We ran PBE on niobium-site tantalum in a sheet of NbSSe (in-plane strain εxx = εyy = +1%, 14.3% Ta) (remark: doubtful) and found that its work function Φ is 5.65 eV.

When the (110) surface of Al2MnCu (P4/mmm) (4.0 Å film) is calculated with PBE, the work function Φ is 4.44 eV.

When a (010)-oriented surface of Al4TaTi (Amm2) (7.8 Å thick layer) is calculated with PBEsol, the work function Φ is 4.40 eV.

When a free-standing 2D crystal of Pb2S3Se3Sn2 (C2/m) (1-layer-thick film) is calculated with LDA, the work function Φ is 5.60 eV.

We ran PBEsol on a (110)-oriented surface of MnRh (Pm-3m) (12.7 Å thick layer) and found that its work function Φ is 4.59 eV.

When a (010)-oriented surface of AlNb (Cmmm) (6.4 Å thick layer) is calculated with PBEsol, the work function Φ is 4.16 eV.

When the (100) surface of ZrCuInBi (P4/nmm) (6.3 Å film) is calculated with PW91, the work function Φ is 4.05 eV.

When the (10-10) surface of LaPd2Zn (P63/mmc) (3.8 Å film) is calculated with PBE, the work function Φ is 3.09 eV.

Experimentally, NbN (phase not stated) has a work function of 3.92 eV. We ran PBE on the (11-20) surface of WC-type NbN (P-6m2) (5.9 Å film) and found that its work function Φ is 4.01 eV.

When a (111)-oriented surface of L12 Ni3Si (4.0 Å thick layer) is calculated with PBEsol, the work function Φ is 5.07 eV.

When the (100) surface of Mn2Fe3 (C2/m) (6.9 Å film) is calculated with LDA (remark: doubtful), the work function Φ is 4.70 eV.

We ran PBEsol on a (100) film of SnGeO4 (about 10 Å thick ({110} on the underlying tetragonal axes), with Te for the outermost O) and found that its work function Φ is 4.71 eV.

In experiments on O2W (P21/c), the work function is 4.95 eV. We ran PBE on a (001)-oriented surface of rutile O2W (5.3 Å thick layer) and found that its work function Φ is 3.64 eV.

When bismuth-site magnesium (site 2 of 2) in a sheet of Bi2InS2SbTe4 (site fraction 1/4) is calculated with PBEsol (remark: doubtful), the work function Φ is 5.51 eV.

When a (100)-oriented film of Si2Ti (approximately 7 Å thick) is calculated with PBE, the work function Φ is 3.98 eV.

We ran rev-vdW-DF2 on a free-standing 2D crystal of CrSeTe (P3m1) (number of layers: 2) (remark: doubtful) and found that its work function Φ is 5.19 eV.

Measurements on the (10-10) surface of Os (P63/mmc) find a work function of 5.34 eV (single crystal, (10-10) face). We ran rev-vdW-DF2 on a (10-10)-oriented surface of hexagonal close-packed Os (11.8 Å thick layer) and found that its work function Φ is 4.88 eV.

When a (010)-oriented surface of BaPSe3 (P21/c) (12.2 Å thick layer) is calculated with PBE, the work function Φ is 4.30 eV.

In experiments on S2Ta (P63/mmc), the work function is 5.6 eV. We ran PBEsol on a free-standing 2D crystal of 6R-S2Ta (number of layers: 2) (remark: doubtful) and found that its work function Φ is 5.93 eV.

We ran r2SCAN on the (100) surface of NbNi3 (Pmmn) (4.2 Å film) and found that its work function Φ is 4.81 eV.

When a neutral Se vacancy (next to 1 Ti and 2 Zr) in a sheet of ZrTiSe2Te2 (36-atom cell) is calculated with PBE (remark: doubtful), the work function Φ is 4.91 eV.

In experiments on AlNi (CsCl structure (B2), Pm-3m), the work function is 4.81 eV ((110) face, photoemission low-energy cutoff). When a (10-10)-oriented surface of AlNi (R-3m) (6.2 Å thick layer) is calculated with PBE, the work function Φ is 4.13 eV.

When a (010)-oriented film of ordered W0.5Mo0.5Si2 (~8 Å slab cut parallel to {001} of the tetragonal parent structure, with As occupying the outermost Si sites) is calculated with PBEsol (remark: doubtful), the work function Φ is 4.82 eV.

When the (110) surface of B2 ZrRu (Pm-3m) (13.7 Å film) is calculated with LDA, the work function Φ is 4.40 eV.